Calculated properties

HISS gives CdMg3S2Te2 in Pm, #6 a calculated Eg (direct) of 2.219 eV. DFT-PBEsol predicts that Ca2O8Sn3 in C2/m, #12 (-1% [010] uniaxial strain) has a volume of 13.8 Å³ per atom. DFT (r2SCAN) gives Co10NbTi in C2/m, #12 (remark: doubtful) a formation enthalpy of -0.06 eV atom⁻¹. DFT (r2SCAN) gives Cu2Ga2MgTi in P-3m1, #164 (lattice parameters set to MgScCu2Ga2 values) an electrical resistivity at 300 K of 15.6 uOhm cm. DFT (LDA) gives TeYZr in P4/nmm, #129 (remark: doubtful: it includes the strain energy of another functional's geometry) a formation enthalpy of -0.93 eV atom⁻¹. LAK gives MoCu in Amm2 (remark: doubtful: it includes the strain energy of another functional's geometry) a formation enthalpy of 0.34 eV atom⁻¹. hybrid DFT (HSE06) predicts that MoNbZr in P3m1, #156 (remark: without LO-TO splitting) has a highest phonon wavenumber at q = 0 (without LO–TO splitting) of 219 cm-1. DFT (r2SCAN) predicts that C2Ge5Sn in R3m, #160 (under biaxial strain of -1.5% in the (0001) plane) has an a-axis lattice constant of 3.677 Å, a lattice constant c of 37.45 Å, a crystallographic density Dx of 5.748 g/cm³, a ⟨dNN⟩ of 2.119 Å, a shortest C nearest-neighbour distance of 1.546 Å and a longest C–neighbour distance in the first coordination sphere of 1.546 Å. MACE-MPA-0+D3(BJ) (machine-learned potential) gives AsO2S4Sb3 in Cm, #8 a formation enthalpy of -0.66 eV atom⁻¹. PET-OMAD-S (machine-learned potential) predicts that B1 InSb has a volume of 27.4 Å³ per atom. In experiments on InSb (F-43m), the volume is 34.12 Å³/atom (diffraction). DFT (r2SCAN) predicts that C6GeSi5 in Pmm2, #25 has a crystallographic density Dx of 3.728 g/cm³, a ⟨dNN⟩ of 1.890 Å, an a-axis lattice constant of 3.105 Å, a b-axis length of 9.318 Å, a lattice constant c of 4.390 Å and an avg. NN distance at the Ge site (4 neighbors) of 1.961 Å. optB88-vdW gives AgNi2Zn in Fm-3m, #225 (16 GPa) a volume of 12.0 Å³ per atom.